With DFT-PBEsol, we obtain for HfIn$_2$Al intermetallic (I-4m2) a density of states within about 0.2 eV of the Fermi level of 0.329 states/eV per atom, a mean Fermi velocity of 6.732 10⁵ m/s, a shear modulus (Hill average) of 59.62 GPa, a Young's modulus (Hill average) of 148.4 GPa, an elastic constant C11 of 156.1 GPa and an elastic constant C12 of 88.01 GPa.
With r2SCAN+rVV10, we obtain for A15 Fe (Pm-3n) a net moment of 2.7 μB per atom. Experimentally, Fe (bcc α) has a saturation moment per atom of 2.2 μB.
With GAM, we obtain for Cs4K2Rb2SeS3 (Fmm2) an energy of mixing from Cs2KRbS2 and Cs2KRbSe2 in the P-4m2 structure of 2.378 meV/atom.
With DFT-PBEsol, we obtain for Ga$_3$Al$_2$N$_4$P (Cm) ((010)-plane biaxial strain: -2%) a volume of 12 Å³ per atom.
With DFT-HSE06, we obtain for Sc$_3$ZnAl$_2$ intermetallic (P4/mmm) a bulk modulus of 81 GPa.
With DFT-PBEsol, we obtain for barium aluminum tantalum oxide (Ba$_2$AlTaO$_6$) (Fm-3m) (uniaxially strained by +1.5% along [001]) a volume of 13 Å³ per atom.
With DFT (LDA), we obtain for CaMgSi (F-43m) a calculated smallest direct gap of 1.108 eV. In the lab, CaMgSi (Pnma) shows a band gap of 0.26 eV (photoemission).
With BEEF-vdW, we obtain for Ba2V3O9 (P21) (-1% biaxial strain in the (001) plane) a largest spin moment on one atom of 0.936 μB.
Calculations on SnGe$_9$Si$_2$ (P3m1) with DFT (LDA) yield an energy of formation of 0.1 eV per atom.
With DFT-HSE06, we obtain for In$_2$AlNAs$_2$ (Cm) a calculated band gap of 0.0 eV.
With DFT-r2SCAN, we obtain for MgNi$_2$In intermetallic (P4/mmm) a resistivity at 300 K of 8 μΩ cm.
With LDA (VWN), we obtain for Cs2Sr2PBi (P4mm) (+1.5% biaxial strain in the (100) plane) a calculated band gap of 0.7 eV.
Calculations on indium gallium aluminum nitride (In$_3$GaAlN$_5$) (R3m) with r2SCAN+D4 (remark: doubtful: it includes the strain energy of another functional's geometry) yield an energy of formation of -0.5 eV per atom.
With DFT-r2SCAN, we obtain for lanthanum nickel silicide (LaNiSi$_2$) (R-3m) a lowest optical phonon at the zone centre (negative if imaginary) of 137.1 cm⁻¹, a resistivity from phonons at 300 K (in the basal plane) of 17.15 μΩ cm, a resistivity from phonons at 300 K (along c) of 26.42 μΩ cm, an electron-phonon coupling constant λ of 0.297 and an electrons' mean free path at 300 K of 8.799 nm.
With RPA@r2SCAN, we obtain for TaIrPtNi (I-4m2) an energy of formation of -0.6 eV per atom.
Calculations on In$_4$AlN$_2$As$_3$ (R3m) with MS1 yield an energy of formation of -0.1 eV per atom.
With DFT-PBEsol, we obtain for potassium gallium iodide (K$_4$GaI$_5$) (I4) (with the lattice vectors of Rb$_4$GaI$_5$) (remark: without LO-TO splitting) a top optical phonon of 100 cm⁻¹.
With DFT-HSE06, we obtain for GaAl$_5$N$_4$P$_2$ (P3m1) a calculated band gap of 0.0 eV.
Calculations on zirconium gold germanide (ZrAuGe$_2$) (P4/nmm) with DFT-HSE06 yield an elastic constant C33 of 174.3 GPa, an elastic constant C44 of 64.25 GPa, a Poisson's ratio (Hill average) of 0.306, a longitudinal speed of sound in a polycrystal of 4.502 km/s, a transverse speed of sound in a polycrystal of 2.381 km/s and an elastic Debye temperature of 302.2 K.
With DFT-PBEsol, we obtain for GaAl$_5$N$_5$P (R3) a bulk modulus of 166 GPa.
With BEEF-vdW, we obtain for Ba$_2$MnTeO$_6$ (Fm-3m) (remark: not the ground state) an energy of formation of -2.1 eV per atom.
Calculations on thallium rubidium sulfide (Tl$_3$RbS$_2$) (P-4m2) (under an applied pressure of 0.5 GPa) with DFT-PBEsol yield a density of states within about 0.2 eV of the Fermi level of 0.043 states/eV per atom.
With DFT-PBEsol, we obtain for BaSrAg$_2$S$_2$Se (Cm) a bulk modulus of 49 GPa.
Calculations on AgCuCdGeSe$_4$ (I-4) with optB88-vdW yield a calculated band gap of 0.0 eV.
With DFT-PBEsol, we obtain for ZrVAl$_2$ intermetallic (I4/mmm) an elastic constant C13 of 95.67 GPa, an elastic constant C33 of 172.5 GPa, an elastic constant C44 of 101.7 GPa, a Drude plasma energy (mean over directions) of 4.345 eV, a Drude plasma energy (in the basal plane) of 4.266 eV and a Drude plasma energy (along c) of 4.498 eV.
Calculations on ZnMnSn intermetallic (P4/nmm) (with the lattice vectors of MgMnSn) with DFT-r2SCAN yield a density of states within about 0.2 eV of the Fermi level of 0.441 states/eV per atom, a spin polarisation near the Fermi level of -27.96 % and a largest spin moment on one atom of 4.119 μB.
Calculations on V$_2$Zn$_3$ intermetallic (P-1) with HISS yield a net moment of 0.4 μB per atom.
With DFT-r2SCAN, we obtain for V3Zn6Al2Ga (C2/m) a shortest distance from Ga to its first shell of neighbours of 2.650 Å and a longest distance from Ga to its first shell of neighbours of 2.713 Å.
With DFT-HSE06, we obtain for cadmium gold silicide (Cd$_2$Au$_3$Si) (R-3m) an energy of formation of 0.0 eV per atom.
With PET-OMAD-S+D3(BJ) (machine-learned potential), we obtain for BaCaZnBi$_2$ intermetallic (Cmc2$_1$) a lowest optical phonon at the zone centre (negative if imaginary) of 40.41 cm⁻¹.
With r2SCAN+D3(BJ), we obtain for HgTlF6 (P-1) a lowest optical phonon at the zone centre (negative if imaginary) of 66.05 cm⁻¹.
With DFT-HSE06, we obtain for In$_2$Ga$_2$N$_3$As (P3m1) an energy of formation of -0.1 eV per atom.